Formula & Symmetry & System & Method & Volume [Å³/atom] & measured \\
\hline
La₂C₃ (lanthanum sesquicarbide) & I4̄3d & - & PET-OMat-S (machine-learned potential) & 17.0 & volume 17.14 Å³/atom (diffraction) \\
LaLuO3 & C2/m & +2% uniaxial strain along [100] & DFT (r2SCAN) & 14.8 & - \\